Relaxed structures from a DFT study of interstitial Ti in GaN (P63mc)

They can include metastable forms and reference structures, such as a clean host or a free molecule. Learned potentials proposed many of the starting structures, and made any amorphous part.

A periodic cell (Ga36N36Ti, charge +3, atomic moments summing to 0.9 μB), relaxed in r2SCAN with forces of up to 0.29 eV/Å left:
73
Lattice="9.5516 0 0 4.7758 8.2719 0 0 0 10.3689" pbc="T T T"
Ga 6.363 1.844 0.029
Ga 3.202 1.853 0.033
Ga 4.774 4.575 0.032
Ga 7.945 4.591 0.023
Ga 11.155 4.591 0.021
Ga 9.549 7.369 0.021
Ti 4.904 8.198 1.054
N 9.563 1.803 1.933
N 12.77 7.366 1.927
N 6.355 1.843 1.972
N 3.214 1.85 1.979
N 4.78 4.558 1.977
N 7.954 4.592 1.964
N 11.149 4.59 1.964
N 6.339 7.373 1.972
N 9.549 7.356 1.964
Ga 4.784 0.921 2.637
Ga 3.186 3.673 2.638
Ga 6.369 3.663 2.637
Ga 9.551 3.697 2.618
Ga 7.987 6.415 2.628
Ga 11.121 6.419 2.617
Ga 7.867 0.973 2.719
Ga 1.712 1.032 2.767
Ga 4.737 6.266 2.767
N 9.557 3.666 4.549
N 11.157 6.438 4.547
N 1.601 0.928 4.643
N 4.781 0.93 4.573
N 7.962 0.92 4.613
N 3.194 3.674 4.575
N 6.364 3.669 4.573
N 4.776 6.424 4.642
N 7.95 6.441 4.559
Ga 6.357 1.846 5.244
Ga 9.546 1.853 5.24
Ga 7.954 4.586 5.175
Ga 11.154 4.593 5.183
Ga 6.378 7.35 5.246
Ga 9.559 7.365 5.174
Ga 12.723 7.354 5.24
Ga 3.215 1.854 5.253
Ga 4.78 4.564 5.254
N 7.947 4.58 7.114
N 11.151 4.586 7.125
N 9.553 7.365 7.114
N 3.188 1.838 7.194
N 6.367 1.834 7.191
N 9.542 1.845 7.19
N 4.774 4.585 7.195
N 6.369 7.347 7.214
N 12.722 7.35 7.19
Ga 9.548 3.713 7.728
Ga 8.008 6.4 7.698
Ga 11.108 6.413 7.726
Ga 1.591 0.941 7.768
Ga 4.777 0.911 7.803
Ga 7.953 0.918 7.793
Ga 3.176 3.677 7.807
Ga 6.372 3.673 7.803
Ga 4.753 6.418 7.769
N 9.548 3.785 9.685
N 8.064 6.372 9.666
N 11.052 6.386 9.684
N 1.564 0.926 9.793
N 4.778 0.917 9.758
N 8.007 0.893 9.801
N 3.18 3.68 9.759
N 6.373 3.679 9.758
N 4.757 6.462 9.798
Ga 6.529 7.264 10.007
Ga 9.546 2.044 10.221
Ga 12.553 7.261 10.221

A periodic cell (Ga36N36Ti, charge +2, net moment 2 μB), relaxed in HSE06 with forces of up to 0.25 eV/Å left:
73
Lattice="9.5516 0 0 4.7758 8.2719 0 0 0 10.3689" pbc="T T T"
Ga 3.198 1.844 0.012
Ga 6.371 1.841 0.013
Ga 4.782 4.593 0.012
Ga 7.952 4.589 0.01
Ga 11.162 4.589 0.006
Ga 9.557 7.368 0.006
Ti 0.019 0.008 0.919
N 11.145 4.592 1.948
N 6.358 7.356 1.95
N 9.552 7.35 1.949
N 12.741 7.353 1.945
N 3.204 1.846 1.959
N 6.353 1.846 1.959
N 9.553 1.824 1.95
N 4.778 4.573 1.959
N 7.961 4.593 1.95
Ga 4.778 0.917 2.607
Ga 3.186 3.675 2.607
Ga 6.369 3.674 2.608
Ga 9.554 3.679 2.597
Ga 7.965 6.43 2.597
Ga 11.136 6.426 2.6
Ga 1.686 0.97 2.694
Ga 7.872 0.966 2.69
Ga 4.775 6.33 2.69
N 4.783 0.928 4.55
N 3.197 3.675 4.549
N 9.558 3.672 4.535
N 7.96 6.438 4.535
N 11.153 6.437 4.536
N 1.606 0.926 4.599
N 7.959 0.924 4.596
N 6.367 3.674 4.551
N 4.782 6.427 4.596
Ga 6.359 1.848 5.22
Ga 9.557 1.849 5.206
Ga 3.208 1.85 5.218
Ga 4.782 4.58 5.22
Ga 7.959 4.593 5.16
Ga 11.156 4.593 5.161
Ga 6.381 7.349 5.205
Ga 12.733 7.349 5.204
Ga 9.557 7.362 5.162
N 7.947 4.585 7.103
N 11.159 4.586 7.104
N 9.554 7.366 7.104
N 3.188 1.837 7.164
N 6.37 1.836 7.167
N 9.553 1.841 7.167
N 4.778 4.593 7.167
N 6.373 7.348 7.166
N 12.733 7.348 7.161
Ga 9.553 3.712 7.694
Ga 7.994 6.412 7.694
Ga 11.118 6.415 7.699
Ga 1.601 0.921 7.763
Ga 4.778 0.915 7.783
Ga 7.957 0.915 7.771
Ga 3.185 3.675 7.782
Ga 6.371 3.675 7.783
Ga 4.774 6.428 7.77
N 4.785 0.919 9.74
N 3.191 3.68 9.74
N 6.375 3.678 9.741
N 9.555 3.801 9.653
N 8.072 6.371 9.652
N 11.047 6.375 9.655
N 1.582 0.911 9.762
N 7.994 0.9 9.768
N 4.779 6.469 9.767
Ga 9.562 2.066 10.181
Ga 6.572 7.244 10.179
Ga 12.538 7.237 10.228

A periodic cell (Ga36N36Ti, charge +1, net moment 1 μB), relaxed in HSE06 with forces of up to 0.20 eV/Å left:
73
Lattice="9.5516 0 0 4.7758 8.2719 0 0 0 10.3689" pbc="T T T"
Ga 3.219 1.84 0.029
Ga 4.796 4.576 0.034
Ga 7.952 4.603 0.016
Ga 11.152 4.593 0.024
Ga 9.536 7.356 0.017
Ga 6.419 1.808 0.077
Ti 9.325 0.192 1.364
N 9.885 2.015 1.72
N 12.724 7.051 1.762
N 3.273 1.847 1.977
N 6.373 1.821 2.035
N 4.816 4.539 1.98
N 7.954 4.596 1.965
N 11.155 4.599 1.963
N 9.528 7.347 1.967
N 6.303 7.406 1.954
Ga 4.8 0.91 2.638
Ga 6.383 3.649 2.637
Ga 3.197 3.679 2.597
Ga 9.575 3.693 2.57
Ga 7.933 6.437 2.596
Ga 11.125 6.41 2.581
Ga 1.734 1.027 2.706
Ga 4.737 6.295 2.696
Ga 7.852 0.943 2.922
N 3.188 3.678 4.549
N 9.537 3.66 4.532
N 7.941 6.44 4.537
N 11.14 6.446 4.542
N 1.595 0.945 4.608
N 4.769 0.926 4.585
N 6.355 3.672 4.586
N 4.75 6.423 4.604
N 7.883 0.941 4.806
Ga 9.54 1.849 5.243
Ga 3.2 1.859 5.23
Ga 4.769 4.578 5.23
Ga 7.946 4.597 5.176
Ga 11.142 4.59 5.151
Ga 6.359 7.354 5.185
Ga 9.536 7.359 5.181
Ga 6.3 1.872 5.318
Ga 12.711 7.336 5.264
N 7.936 4.597 7.122
N 11.153 4.583 7.094
N 6.365 7.343 7.129
N 9.531 7.361 7.127
N 3.206 1.845 7.165
N 6.357 1.837 7.25
N 9.557 1.843 7.196
N 4.777 4.573 7.17
N 12.725 7.329 7.211
Ga 1.624 0.907 7.74
Ga 9.546 3.722 7.71
Ga 11.094 6.404 7.724
Ga 4.773 0.909 7.834
Ga 7.962 0.908 7.816
Ga 3.178 3.677 7.799
Ga 6.368 3.675 7.833
Ga 4.792 6.41 7.765
Ga 7.959 6.425 7.754
N 9.55 3.799 9.644
N 1.656 0.908 9.684
N 4.807 6.41 9.719
N 7.976 6.422 9.713
N 11.041 6.381 9.656
N 4.811 0.915 9.78
N 8.033 0.878 9.829
N 6.388 3.649 9.782
N 3.19 3.68 9.754
Ga 9.688 2.022 10.126
Ga 12.631 7.164 10.175
Ga 6.432 7.328 10.29

A periodic cell (Ga36N36Ti, net moment 2 μB), relaxed in HSE06:
73
Lattice="9.5516 0 0 4.7758 8.2719 0 0 0 10.3689" pbc="T T T"
Ga 3.193 1.841 0.021
Ga 6.369 1.839 0.021
Ga 4.779 4.593 0.021
Ga 7.955 4.59 0.007
Ga 11.156 4.589 0.006
Ga 9.555 7.362 0.005
Ti 4.773 8.267 0.98
N 9.569 1.922 1.921
N 11.147 4.595 1.95
N 6.452 7.32 1.924
N 12.662 7.309 1.915
N 9.555 7.351 1.949
N 3.207 1.848 1.968
N 6.362 1.846 1.969
N 4.782 4.583 1.969
N 7.966 4.596 1.952
Ga 4.782 0.916 2.602
Ga 3.188 3.678 2.602
Ga 6.374 3.677 2.603
Ga 9.557 3.699 2.603
Ga 7.987 6.421 2.604
Ga 11.125 6.42 2.6
Ga 1.65 0.949 2.659
Ga 7.918 0.943 2.658
Ga 4.78 6.382 2.659
N 4.783 0.926 4.55
N 3.196 3.675 4.55
N 9.557 3.676 4.548
N 7.965 6.435 4.549
N 11.149 6.435 4.545
N 1.604 0.923 4.583
N 7.96 0.923 4.582
N 6.369 3.675 4.551
N 4.782 6.429 4.582
Ga 3.201 1.845 5.207
Ga 6.364 1.845 5.206
Ga 9.559 1.843 5.197
Ga 4.782 4.585 5.207
Ga 7.959 4.593 5.166
Ga 11.157 4.592 5.163
Ga 6.377 7.353 5.198
Ga 9.557 7.363 5.164
Ga 12.737 7.351 5.197
N 7.948 4.585 7.106
N 11.159 4.584 7.103
N 9.552 7.367 7.104
N 3.187 1.837 7.157
N 6.37 1.837 7.157
N 9.553 1.837 7.158
N 4.779 4.594 7.159
N 12.735 7.35 7.158
N 6.37 7.351 7.158
Ga 9.553 3.704 7.704
Ga 7.986 6.417 7.704
Ga 11.118 6.415 7.702
Ga 1.598 0.92 7.786
Ga 4.778 0.918 7.785
Ga 7.957 0.919 7.785
Ga 3.187 3.674 7.786
Ga 6.369 3.674 7.787
Ga 4.777 6.428 7.787
N 9.553 3.791 9.646
N 8.061 6.374 9.646
N 11.043 6.373 9.643
N 4.78 0.917 9.738
N 3.187 3.677 9.739
N 6.371 3.676 9.741
N 1.59 0.915 9.768
N 7.97 0.913 9.766
N 4.777 6.444 9.768
Ga 9.56 2.055 10.234
Ga 6.564 7.248 10.238
Ga 12.546 7.244 10.224

A periodic cell (Ga36N36Ti), relaxed in HSE06 with forces of up to 0.14 eV/Å left:
73
Lattice="9.5516 0 0 4.7758 8.2719 0 0 0 10.3689" pbc="T T T"
Ga 3.199 1.838 0.045
Ga 7.961 4.593 0.016
Ga 11.146 4.595 0.029
Ga 9.549 7.351 0.016
Ga 6.401 1.818 0.075
Ga 4.787 4.6 0.052
Ti 9.359 0.125 1.396
N 9.907 2.035 1.722
N 12.687 7 1.724
N 6.398 7.379 1.91
N 3.267 1.85 1.989
N 6.354 1.84 2.03
N 4.814 4.567 1.999
N 7.964 4.589 1.966
N 11.147 4.595 1.969
N 9.541 7.347 1.966
Ga 4.796 0.912 2.63
Ga 3.195 3.685 2.595
Ga 6.377 3.663 2.633
Ga 9.578 3.677 2.569
Ga 7.953 6.43 2.588
Ga 11.127 6.407 2.572
Ga 1.708 1.008 2.702
Ga 4.726 6.348 2.72
Ga 7.861 0.951 2.906
N 9.54 3.661 4.536
N 7.95 6.433 4.539
N 11.144 6.444 4.54
N 1.605 0.939 4.619
N 4.766 0.925 4.582
N 3.188 3.677 4.552
N 6.354 3.676 4.586
N 4.758 6.414 4.636
N 7.871 0.955 4.818
Ga 9.54 1.842 5.23
Ga 3.199 1.858 5.231
Ga 4.768 4.575 5.237
Ga 7.949 4.593 5.176
Ga 11.144 4.59 5.151
Ga 6.368 7.352 5.19
Ga 9.543 7.359 5.176
Ga 6.292 1.878 5.316
Ga 12.715 7.348 5.251
N 7.936 4.59 7.122
N 11.152 4.581 7.095
N 6.372 7.342 7.13
N 9.534 7.365 7.121
N 3.2 1.848 7.169
N 9.556 1.84 7.185
N 6.336 1.85 7.244
N 4.772 4.575 7.177
N 12.725 7.333 7.198
Ga 1.616 0.906 7.749
Ga 9.547 3.712 7.719
Ga 11.099 6.406 7.723
Ga 4.764 0.911 7.84
Ga 7.946 0.919 7.797
Ga 3.176 3.678 7.812
Ga 6.362 3.681 7.843
Ga 4.791 6.416 7.767
Ga 7.967 6.421 7.751
N 9.552 3.776 9.646
N 11.05 6.38 9.644
N 1.647 0.902 9.685
N 4.818 6.418 9.711
N 8.001 6.405 9.696
N 4.794 0.915 9.782
N 7.987 0.907 9.775
N 3.188 3.682 9.765
N 6.377 3.665 9.788
Ga 9.65 1.988 10.166
Ga 12.637 7.209 10.173
Ga 6.461 7.318 10.289

A periodic cell (Ga36N36Ti, charge +3, net moment 1 μB), relaxed in DD-RSH-CAM with forces of up to 0.17 eV/Å left:
73
Lattice="9.5516 0 0 4.7758 8.2719 0 0 0 10.3689" pbc="T T T"
Ga 9.569 1.863 0.01
Ga 7.976 4.612 0.04
Ga 11.16 4.613 0.039
Ga 6.384 7.344 0.015
Ga 9.569 7.345 0.019
Ga 12.753 7.344 0.017
Ti 4.789 3.112 0.996
N 3.257 1.926 1.908
N 6.325 1.928 1.914
N 9.566 1.871 1.953
N 7.985 4.63 1.986
N 11.145 4.631 1.986
N 6.382 7.376 1.96
N 9.565 7.372 1.962
N 12.748 7.378 1.96
N 4.792 4.578 2.102
Ga 1.599 0.948 2.587
Ga 7.98 0.949 2.587
Ga 9.565 3.706 2.618
Ga 4.789 6.481 2.627
Ga 7.983 6.466 2.615
Ga 11.148 6.467 2.615
Ga 4.79 0.874 2.664
Ga 3.06 3.749 2.793
Ga 6.518 3.748 2.793
N 1.621 0.963 4.523
N 7.967 0.962 4.523
N 4.794 0.944 4.579
N 9.57 3.711 4.561
N 4.793 6.46 4.58
N 7.989 6.458 4.556
N 11.15 6.458 4.557
N 3.192 3.709 4.679
N 6.395 3.708 4.68
Ga 6.408 7.391 5.15
Ga 3.198 1.839 5.217
Ga 6.389 1.839 5.217
Ga 9.569 1.874 5.167
Ga 4.793 4.644 5.248
Ga 8.013 4.644 5.239
Ga 11.124 4.644 5.24
Ga 9.569 7.37 5.216
Ga 12.73 7.391 5.15
N 9.564 1.865 7.12
N 6.417 7.385 7.09
N 12.711 7.387 7.091
N 3.195 1.827 7.168
N 6.382 1.827 7.167
N 7.988 4.618 7.181
N 11.139 4.619 7.182
N 9.564 7.364 7.17
N 4.788 4.631 7.302
Ga 4.787 6.601 7.641
Ga 1.578 0.923 7.73
Ga 8 0.924 7.731
Ga 3.127 3.644 7.723
Ga 6.45 3.643 7.723
Ga 4.79 0.918 7.782
Ga 9.565 3.687 7.809
Ga 7.974 6.457 7.795
Ga 11.155 6.458 7.795
Ga 4.792 4.768 9.548
N 4.791 6.584 9.62
N 1.534 0.882 9.688
N 8.055 0.881 9.688
N 4.794 0.961 9.774
N 3.237 3.645 9.779
N 6.349 3.645 9.78
N 9.569 3.692 9.763
N 7.967 6.44 9.751
N 11.172 6.441 9.752
Ga 3.061 1.715 10.247
Ga 6.527 1.716 10.25

A periodic cell (Ga36N36Ti, charge +2, net moment 2 μB), relaxed in DD-RSH-CAM:
73
Lattice="9.5516 0 0 4.7758 8.2719 0 0 0 10.3689" pbc="T T T"
Ga 3.199 1.845 0.013
Ga 6.367 1.843 0.012
Ga 4.782 4.589 0.011
Ga 7.953 4.59 0.009
Ga 11.16 4.59 0.006
Ga 9.557 7.366 0.006
Ti 0.015 0.005 0.91
N 11.147 4.592 1.949
N 9.553 7.352 1.95
N 12.742 7.353 1.944
N 3.203 1.846 1.96
N 6.353 1.845 1.959
N 9.554 1.827 1.951
N 4.778 4.574 1.958
N 7.96 4.593 1.95
N 6.361 7.356 1.95
Ga 4.779 0.92 2.606
Ga 3.189 3.674 2.606
Ga 6.368 3.673 2.606
Ga 9.554 3.682 2.599
Ga 7.968 6.429 2.599
Ga 11.136 6.426 2.601
Ga 1.685 0.97 2.693
Ga 7.874 0.967 2.689
Ga 4.778 6.33 2.689
N 4.783 0.929 4.55
N 9.558 3.671 4.54
N 7.96 6.439 4.54
N 11.156 6.439 4.54
N 1.605 0.925 4.6
N 7.961 0.924 4.596
N 3.198 3.675 4.55
N 6.367 3.674 4.55
N 4.782 6.428 4.596
Ga 3.207 1.849 5.216
Ga 6.36 1.848 5.216
Ga 9.557 1.848 5.207
Ga 4.782 4.58 5.216
Ga 7.958 4.593 5.157
Ga 11.158 4.593 5.159
Ga 6.38 7.35 5.207
Ga 9.558 7.364 5.159
Ga 12.735 7.35 5.206
N 7.949 4.586 7.102
N 11.157 4.587 7.103
N 9.554 7.363 7.103
N 3.188 1.837 7.164
N 6.368 1.836 7.165
N 9.553 1.841 7.17
N 4.777 4.591 7.166
N 6.374 7.347 7.17
N 12.732 7.347 7.165
Ga 9.553 3.712 7.696
Ga 7.994 6.412 7.696
Ga 11.117 6.415 7.7
Ga 1.601 0.921 7.764
Ga 4.778 0.914 7.78
Ga 7.956 0.916 7.769
Ga 3.184 3.676 7.78
Ga 6.372 3.675 7.78
Ga 4.775 6.427 7.768
N 4.783 0.916 9.738
N 3.187 3.68 9.739
N 6.378 3.679 9.739
N 9.556 3.797 9.656
N 8.067 6.374 9.656
N 11.051 6.378 9.658
N 1.58 0.91 9.765
N 7.991 0.903 9.768
N 4.78 6.465 9.767
Ga 9.559 2.06 10.184
Ga 6.565 7.245 10.183
Ga 12.545 7.241 10.221

A periodic cell (Ga36N36Ti, charge +1, net moment 1 μB), relaxed in DD-RSH-CAM with forces of up to 0.15 eV/Å left:
73
Lattice="9.5516 0 0 4.7758 8.2719 0 0 0 10.3689" pbc="T T T"
Ga 3.221 1.838 0.025
Ga 4.798 4.572 0.029
Ga 7.953 4.602 0.013
Ga 11.152 4.594 0.02
Ga 9.537 7.354 0.015
Ga 6.42 1.808 0.074
Ti 9.306 0.202 1.371
N 9.886 2.021 1.713
N 12.723 7.051 1.76
N 3.27 1.845 1.975
N 6.369 1.823 2.036
N 4.815 4.54 1.978
N 7.953 4.596 1.964
N 11.157 4.598 1.962
N 9.529 7.349 1.966
N 6.298 7.407 1.955
Ga 4.798 0.912 2.638
Ga 3.199 3.677 2.595
Ga 6.38 3.651 2.637
Ga 9.576 3.699 2.569
Ga 7.937 6.436 2.597
Ga 11.123 6.408 2.58
Ga 1.731 1.026 2.704
Ga 4.737 6.298 2.691
Ga 7.835 0.957 2.953
N 3.188 3.677 4.548
N 9.538 3.658 4.533
N 7.943 6.439 4.539
N 11.141 6.446 4.544
N 1.594 0.946 4.609
N 4.767 0.926 4.586
N 6.355 3.672 4.588
N 4.75 6.424 4.603
N 7.879 0.943 4.833
Ga 11.144 4.589 5.147
Ga 9.541 1.849 5.249
Ga 3.198 1.858 5.228
Ga 4.768 4.579 5.226
Ga 7.945 4.596 5.174
Ga 6.36 7.353 5.182
Ga 9.537 7.36 5.181
Ga 6.294 1.874 5.325
Ga 12.711 7.334 5.268
N 7.938 4.597 7.124
N 11.154 4.582 7.092
N 6.366 7.342 7.125
N 9.532 7.359 7.13
N 3.207 1.845 7.162
N 9.56 1.844 7.203
N 4.777 4.571 7.167
N 12.726 7.326 7.216
N 6.354 1.839 7.255
Ga 1.628 0.904 7.737
Ga 9.547 3.724 7.712
Ga 11.094 6.402 7.726
Ga 4.771 0.909 7.834
Ga 7.961 0.909 7.81
Ga 3.179 3.675 7.796
Ga 6.368 3.675 7.832
Ga 4.796 6.406 7.76
Ga 7.959 6.426 7.755
N 9.551 3.797 9.645
N 1.662 0.905 9.678
N 4.813 6.402 9.71
N 7.974 6.423 9.718
N 11.048 6.384 9.659
N 4.813 0.913 9.781
N 8.034 0.879 9.826
N 6.392 3.649 9.782
N 3.189 3.68 9.754
Ga 9.693 2.014 10.116
Ga 12.645 7.163 10.169
Ga 6.425 7.329 10.287

A periodic cell (Ga36N36Ti, net moment 2 μB), relaxed in DD-RSH-CAM with forces of up to 0.12 eV/Å left:
73
Lattice="9.5516 0 0 4.7758 8.2719 0 0 0 10.3689" pbc="T T T"
Ga 3.194 1.841 0.022
Ga 6.367 1.839 0.023
Ga 4.778 4.593 0.023
Ga 7.958 4.592 0.006
Ga 11.151 4.591 0.004
Ga 9.555 7.357 0.002
Ti 14.323 8.267 0.98
N 9.57 1.917 1.915
N 6.449 7.322 1.92
N 12.666 7.312 1.909
N 9.555 7.354 1.949
N 3.203 1.845 1.971
N 6.367 1.843 1.972
N 4.783 4.588 1.972
N 7.963 4.594 1.953
N 11.15 4.593 1.951
Ga 4.783 0.92 2.603
Ga 3.192 3.676 2.603
Ga 6.37 3.674 2.605
Ga 9.557 3.699 2.602
Ga 7.988 6.421 2.603
Ga 11.124 6.419 2.597
Ga 1.647 0.946 2.661
Ga 7.922 0.941 2.661
Ga 4.782 6.387 2.661
N 4.783 0.928 4.55
N 9.557 3.675 4.548
N 7.964 6.435 4.549
N 11.151 6.436 4.544
N 1.607 0.924 4.585
N 7.958 0.924 4.585
N 3.198 3.675 4.551
N 6.368 3.675 4.553
N 4.782 6.428 4.584
Ga 3.202 1.846 5.208
Ga 6.364 1.845 5.208
Ga 9.559 1.84 5.197
Ga 4.782 4.586 5.209
Ga 7.957 4.591 5.163
Ga 11.16 4.591 5.16
Ga 6.375 7.353 5.197
Ga 9.558 7.365 5.16
Ga 12.74 7.352 5.197
N 7.949 4.586 7.102
N 11.158 4.584 7.099
N 9.552 7.366 7.098
N 3.189 1.839 7.159
N 6.367 1.839 7.16
N 9.554 1.84 7.159
N 4.778 4.592 7.162
N 6.373 7.35 7.158
N 12.732 7.348 7.16
Ga 9.553 3.707 7.707
Ga 7.989 6.415 7.707
Ga 11.114 6.413 7.702
Ga 1.6 0.919 7.782
Ga 4.778 0.915 7.786
Ga 7.956 0.92 7.78
Ga 3.184 3.676 7.787
Ga 6.372 3.676 7.789
Ga 4.778 6.428 7.782
N 9.552 3.782 9.649
N 8.053 6.378 9.648
N 11.049 6.376 9.643
N 4.78 0.914 9.74
N 3.183 3.679 9.742
N 6.373 3.678 9.744
N 1.589 0.915 9.766
N 7.969 0.913 9.764
N 4.776 6.445 9.767
Ga 9.559 2.044 10.23
Ga 12.552 7.248 10.219
Ga 6.555 7.252 10.237

A periodic cell (Ga36N36Ti, net moment 2 μB), relaxed in DD-RSH-CAM with forces of up to 0.13 eV/Å left:
73
Lattice="9.5516 0 0 4.7758 8.2719 0 0 0 10.3689" pbc="T T T"
Ga 3.201 1.836 0.048
Ga 4.789 4.586 0.048
Ga 7.96 4.596 0.018
Ga 11.144 4.595 0.036
Ga 9.548 7.352 0.019
Ga 6.415 1.811 0.08
Ti 9.365 0.124 1.296
N 9.905 2.068 1.707
N 12.695 6.995 1.739
N 6.369 7.368 1.926
N 3.263 1.838 1.992
N 6.386 1.82 2.042
N 4.814 4.55 1.994
N 7.958 4.597 1.968
N 11.15 4.603 1.978
N 9.537 7.347 1.969
Ga 4.802 0.912 2.634
Ga 3.191 3.677 2.594
Ga 6.382 3.653 2.633
Ga 9.576 3.69 2.571
Ga 7.942 6.438 2.593
Ga 11.13 6.412 2.58
Ga 1.673 1.021 2.686
Ga 4.72 6.336 2.692
Ga 7.909 0.94 2.922
N 9.538 3.666 4.542
N 7.948 6.439 4.543
N 11.142 6.449 4.549
N 1.597 0.946 4.61
N 4.766 0.929 4.587
N 3.186 3.678 4.553
N 6.353 3.677 4.588
N 4.754 6.419 4.613
N 7.876 0.957 4.832
Ga 9.542 1.847 5.24
Ga 3.193 1.856 5.227
Ga 4.767 4.58 5.229
Ga 7.945 4.597 5.174
Ga 11.142 4.594 5.151
Ga 6.36 7.358 5.177
Ga 9.54 7.363 5.178
Ga 6.296 1.877 5.317
Ga 12.718 7.348 5.255
N 7.933 4.593 7.121
N 11.152 4.583 7.095
N 6.367 7.345 7.127
N 9.533 7.366 7.124
N 3.198 1.844 7.17
N 6.34 1.847 7.25
N 9.558 1.845 7.194
N 4.772 4.573 7.174
N 12.724 7.33 7.205
Ga 9.545 3.718 7.717
Ga 7.964 6.423 7.745
Ga 11.096 6.406 7.724
Ga 1.614 0.908 7.757
Ga 4.766 0.912 7.841
Ga 7.954 0.917 7.802
Ga 3.173 3.676 7.807
Ga 6.364 3.678 7.841
Ga 4.79 6.413 7.766
N 9.549 3.796 9.637
N 11.043 6.379 9.645
N 1.644 0.895 9.699
N 4.818 6.409 9.713
N 8.002 6.408 9.695
N 4.8 0.916 9.787
N 8.005 0.897 9.787
N 3.185 3.678 9.763
N 6.382 3.658 9.79
Ga 9.658 2.016 10.171
Ga 12.629 7.185 10.181
Ga 6.465 7.302 10.286

A periodic cell (Ga36N36Ti, charge +1, net moment 3 μB), relaxed in DD-RSH-CAM with forces of up to 0.18 eV/Å left:
73
Lattice="9.5516 0 0 4.7758 8.2719 0 0 0 10.3689" pbc="T T T"
Ga 3.192 1.84 0.02
Ga 6.37 1.84 0.02
Ga 4.78 4.593 0.02
Ga 7.957 4.591 0.009
Ga 11.156 4.59 0.007
Ga 9.556 7.362 0.006
Ti 4.776 8.268 0.965
N 9.56 1.911 1.93
N 6.437 7.319 1.931
N 12.676 7.317 1.927
N 3.202 1.845 1.969
N 6.36 1.844 1.969
N 4.78 4.581 1.969
N 7.966 4.596 1.954
N 11.144 4.596 1.951
N 9.555 7.348 1.95
Ga 4.78 0.915 2.601
Ga 3.186 3.677 2.601
Ga 6.373 3.677 2.602
Ga 9.556 3.693 2.603
Ga 7.98 6.424 2.603
Ga 11.132 6.424 2.6
Ga 1.647 0.948 2.658
Ga 7.916 0.947 2.656
Ga 4.781 6.379 2.656
N 4.784 0.926 4.55
N 3.196 3.676 4.55
N 9.559 3.68 4.55
N 7.968 6.435 4.549
N 11.15 6.436 4.547
N 1.604 0.925 4.581
N 7.963 0.924 4.58
N 6.371 3.676 4.551
N 4.783 6.431 4.579
Ga 3.201 1.846 5.205
Ga 6.365 1.846 5.205
Ga 9.559 1.846 5.195
Ga 4.782 4.587 5.205
Ga 7.96 4.594 5.168
Ga 11.158 4.594 5.167
Ga 6.38 7.352 5.194
Ga 9.558 7.363 5.167
Ga 12.737 7.352 5.194
N 7.947 4.585 7.11
N 11.158 4.584 7.109
N 9.552 7.366 7.109
N 3.186 1.836 7.156
N 6.367 1.836 7.156
N 9.553 1.838 7.159
N 4.777 4.591 7.157
N 6.371 7.349 7.157
N 12.733 7.348 7.158
Ga 9.553 3.704 7.706
Ga 7.986 6.416 7.706
Ga 11.117 6.415 7.705
Ga 1.598 0.918 7.781
Ga 4.777 0.918 7.785
Ga 7.956 0.919 7.778
Ga 3.186 3.673 7.785
Ga 6.368 3.673 7.785
Ga 4.778 6.426 7.778
N 4.782 0.918 9.741
N 3.188 3.677 9.741
N 6.374 3.677 9.742
N 9.556 3.783 9.654
N 8.056 6.38 9.653
N 11.057 6.38 9.652
N 1.591 0.916 9.764
N 7.969 0.916 9.759
N 4.78 6.44 9.759
Ga 9.557 2.043 10.232
Ga 6.551 7.251 10.234
Ga 12.562 7.251 10.225

A periodic cell (Ga36N36Ti, charge +1, net moment 3 μB), relaxed in HSE06 with forces of up to 0.14 eV/Å left:
73
Lattice="9.5516 0 0 4.7758 8.2719 0 0 0 10.3689" pbc="T T T"
Ga 3.196 1.842 0.017
Ga 6.365 1.841 0.017
Ga 4.779 4.587 0.016
Ga 7.955 4.59 0.008
Ga 11.157 4.59 0.006
Ga 9.556 7.363 0.005
Ti 4.777 8.27 0.97
N 9.561 1.918 1.935
N 11.15 4.593 1.949
N 6.444 7.315 1.936
N 12.67 7.313 1.929
N 9.555 7.354 1.948
N 3.201 1.845 1.964
N 6.361 1.844 1.964
N 4.78 4.583 1.963
N 7.961 4.593 1.951
Ga 4.781 0.919 2.601
Ga 3.189 3.676 2.601
Ga 6.37 3.675 2.602
Ga 9.557 3.704 2.606
Ga 7.989 6.419 2.606
Ga 11.123 6.419 2.601
Ga 1.649 0.949 2.659
Ga 7.914 0.948 2.657
Ga 4.78 6.377 2.658
N 4.783 0.928 4.549
N 3.197 3.675 4.549
N 6.37 3.675 4.55
N 11.153 6.437 4.548
N 1.603 0.923 4.581
N 7.964 0.923 4.579
N 9.559 3.676 4.552
N 4.784 6.432 4.58
N 7.965 6.437 4.552
Ga 3.201 1.846 5.204
Ga 6.365 1.846 5.203
Ga 9.559 1.844 5.199
Ga 4.783 4.586 5.204
Ga 7.959 4.593 5.165
Ga 11.159 4.593 5.163
Ga 6.378 7.353 5.2
Ga 9.559 7.364 5.163
Ga 12.738 7.353 5.197
N 7.949 4.586 7.107
N 11.156 4.585 7.105
N 9.552 7.363 7.105
N 3.186 1.836 7.156
N 6.369 1.836 7.155
N 9.553 1.836 7.161
N 4.777 4.592 7.156
N 6.37 7.349 7.162
N 12.735 7.349 7.16
Ga 9.553 3.703 7.706
Ga 7.986 6.417 7.706
Ga 11.119 6.416 7.703
Ga 1.598 0.919 7.785
Ga 4.777 0.916 7.781
Ga 7.956 0.919 7.783
Ga 3.185 3.675 7.781
Ga 6.37 3.674 7.782
Ga 4.776 6.426 7.784
N 11.05 6.377 9.649
N 4.781 0.916 9.735
N 3.186 3.677 9.736
N 6.375 3.677 9.737
N 9.555 3.788 9.653
N 8.06 6.377 9.653
N 1.592 0.916 9.77
N 7.969 0.916 9.767
N 4.78 6.439 9.767
Ga 9.557 2.053 10.236
Ga 6.559 7.247 10.236
Ga 12.552 7.245 10.225
